| crystal | symmetry | method | volume per atom [Å³ per atom] | observed |
|---|---|---|---|---|
| KBaSb | P$\bar{6}$2m | hybrid DFT (HSE06) | 43.3 | - |
| NaYCu$_2$As$_2$ | P$\bar{3}$m1 | DFT (r2SCAN) | 19.4 | - |
| Ca$_2$ScAsO$_6$ | R$\bar{3}$ | DFT (r2SCAN) | 11.2 | - |
| KNO$_2$ | Cm | DFT (r2SCAN) | 18.1 | volume = 18.41 Å³/atom (diffraction) |
| ZrV$_2$O$_6$Br$_2$ | P$\bar{3}$m1 | DFT (r2SCAN) | 18.8 | - |
| Ta$_2$ZnC | P6$_3$/mmc | DFT (PBEsol) | 14.0 | - |
| Mg$_4$P$_2$Te | I$\bar{4}$m2 | hybrid DFT (HSE06) | 25.1 | - |
| Mo$_2$Se$_3$S | P3m1 | r2SCAN+rVV10 | 20.0 | - |
| TiS$_2$ | P$\bar{3}$m1 | DFT (r2SCAN) | 40.1 | TiS2 (C2/m): volume = 39.12 Å³/atom (diffraction) |
| Be2AlAsSe2 | Pmn21 | DFT (r2SCAN) | 19.1 | - |
| MgPt$_5$P | P4/mmm | DFT (r2SCAN) | 15.2 | - |
| HgXe$_3$ | P6$_3$/mmc | r2SCAN+rVV10 | 51.9 | - |
| Si(CN$_2$)$_2$ | Pn$\bar{3}$m | r2SCAN+D4 | 20.9 | - |
| LiOH | P4/nmm | hybrid DFT (HSE06) | 9.4 | volume = 9.08 Å³/atom (diffraction) |
| PtCdSn | F$\bar{4}$3m | DFT (PBE) | 22.4 | - |
| Ir$_3$In$_2$S$_2$ | R$\bar{3}$m | DFT (r2SCAN) | 18.0 | - |
| Ta8Ni8GeSi7 | Pm | DFT (r2SCAN) | 13.6 | - |
| Zn2TeI2 | R-3m | HSE06+D3 | 32.3 | - |
| Cs$_2$Pb$_2$ClF$_5$ | P4mm | DFT (r2SCAN) | 25.5 | - |
| YIrP | P$\bar{6}$m2 | DFT (r2SCAN) | 18.9 | - |
| Pb(SCN)Cl | P$\bar{1}$ | DFT (r2SCAN) | 22.8 | Pb(SCN)Cl (Pnma): volume = 20.74 Å³/atom (293 K, diffraction) |
| RbBaP | Pnma | r2SCAN+rVV10 | 36.0 | - |
| Pd3Al | Cmcm | DFT (PBEsol) | 14.7 | - |
| YSnSbO6 | P321 | hybrid DFT (HSE06) | 12.7 | - |